At the vdW-DF-cx level, the Sc-Zn-Bi compound ScZnBi (I4/mmm, no. 139) (same cell size and shape as TiZnBi) shows an electronic DOS in a window of about ±0.2 eV centered on the Fermi energy of 0.697 states/eV per atom.
According to DFT (PBEsol), the Cd-Ru-Ga compound CdRuGa (Cmcm, no. 63) (same cell size and shape as MgRuGa) has an electronic DOS in a window of about ±0.2 eV centered on the Fermi energy of 0.416 states/eV per atom.
At the PBEsol+SOC level, Dy2CuGa (P4/mmm) (remark: not the ground state) shows an electronic DOS in a window of about ±0.2 eV centered on the Fermi energy of 3.992 states/eV per atom, a highest spin moment of any atom of 4.516 μ_B and a maximum on-site orbital magnetic moment (absolute value) of 3.274 μ_B.
At the HSE06 hybrid DFT level, PrAgAl3 (I4mm) (+1.5% biaxial strain in the (100) plane, other dimensions held) shows an electronic DOS in a window of about ±0.2 eV centered on the Fermi energy of 0.225 states/eV per atom, a spin polarization P close to the Fermi level of -3.07 %, a highest spin moment of any atom of 2.039 μ_B, a ΔE vs. the undeformed cell of 4.363 meV atom⁻¹ and an average of the two in-plane principal stresses (tension taken as positive) of 2.667 GPa.
At the DFT (PBEsol) level, vanadium chromium antimonide (V$_{3}$Cr$_{3}$Sb$_{2}$) (R32, no. 155) (external pressure of 5 GPa) shows an electronic DOS in a window of about ±0.2 eV centered on the Fermi energy of 0.763 states/eV per atom.
At the vdW-DF-C09 level, lutetium nickel silicide (LuNi$_{3}$Si$_{2}$) (P6/mmm, no. 191) (+1.5% isotropic strain within the (0001) plane) shows an electronic DOS in a window of about ±0.2 eV centered on the Fermi energy of 0.641 states/eV per atom.
According to rMS-RPBEl, barium hafnium molybdenum oxide (Ba$_{2}$HfMoO$_{6}$) (Fm$\bar{3}$m, no. 225) (remark: doubtful: a missing or small moment may come from starting with too little spin, or none) has an electronic DOS in a window of about ±0.2 eV centered on the Fermi energy of 0.469 states/eV per atom.
At the WC level, calcium palladium phosphide (CaPdP) (P6$_{3}$/mmc, no. 194) (+1% isotropic strain within the (10$\bar{1}$0) plane) shows an electronic DOS in a window of about ±0.2 eV centered on the Fermi energy of 0.605 states/eV per atom.
According to DFT (PBEsol), γ′-Ni3Al (Pm-3m) (+1% biaxial strain in the (001) plane) has an electronic DOS in a window of about ±0.2 eV centered on the Fermi energy of 0.906 states/eV per atom, a ⟨v$_{F}$⟩ of 2.365 10⁵ m/s, a spin polarization P close to the Fermi level of -37.94 %, a highest spin moment of any atom of 0.258 μ_B, a ΔE vs. the undeformed cell of 1.516 meV atom⁻¹ and an average of the two in-plane principal stresses (tension taken as positive) of 2.082 GPa. When unstrained Ni3Al (cubic Cu3Au type (L1_2), Pm-3m) is measured, the ordered moment is 0.075 μB (for Ni, magnetisation).
According to r2SCAN meta-GGA, IrBaGeO$_{6}$ (P312, no. 149) (+2% isotropic strain within the (0001) plane) (remark: doubtful: the average over energy may be far from the value at the Fermi level itself, and can even change the other way) has an electronic DOS in a window of about ±0.2 eV centered on the Fermi energy of 0.187 states/eV per atom.
At the DFT (PBEsol) level, the Ni-Au-Sn compound NiAuSn$_{4}$ (P4/mmm, no. 123) shows an electronic DOS in a window of about ±0.2 eV centered on the Fermi energy of 0.431 states/eV per atom.
According to DFT (PBEsol), MnGa4 (Im-3m) (+2% biaxial strain in the (110) plane, other dimensions held) (remark: not the ground state) has an electronic DOS in a window of about ±0.2 eV centered on the Fermi energy of 0.445 states/eV per atom, a spin polarization P close to the Fermi level of 47.90 %, a highest spin moment of any atom of 0.644 μ_B, a magnetocrystalline anisotropy energy (positive for an easy axis) of 0.002 meV atom⁻¹, a magnetocrystalline anisotropy energy density (positive for an easy axis) of 0.015 MJ/m³ and an atomic orbital magnetic moment (most magnetic element) of -0.007 μ_B. Experiment gives MnGa4 (Im-3m) an ordered moment of 0.8 μB (for Mn, at 1.5 K, by neutron powder diffraction, on a polycrystal).
According to r²SCAN+SOC, the Ca-La-Ir-Zn compound CaLaIrZn (Amm2, no. 38) (-2.25% [001] uniaxial strain, lateral dimensions fixed) has an electronic DOS in a window of about ±0.2 eV centered on the Fermi energy of 0.625 states/eV per atom and a ⟨v$_{F}$⟩ of 3.634 10⁵ m/s.
At the r2SCAN meta-GGA level, ordered Sc$_{3}$Te$_{0.5}$Se$_{0.5}$ (Amm2, no. 38) (+3% isotropic strain within the (001) plane) (remark: doubtful: the average over energy may be far from the value at the Fermi level itself, and can even change the other way) shows an electronic DOS in a window of about ±0.2 eV centered on the Fermi energy of 1.160 states/eV per atom.
According to MS2, LaNiAs2 (P4/nmm) has an electronic DOS in a window of about ±0.2 eV centered on the Fermi energy of 0.681 states/eV per atom.
According to r²SCAN+SOC, B19 PdTi (Pmma, no. 51) (+1% [001] uniaxial strain, lateral dimensions fixed) has an electronic DOS in a window of about ±0.2 eV centered on the Fermi energy of 1.028 states/eV per atom and a ⟨v$_{F}$⟩ of 3.237 10⁵ m/s.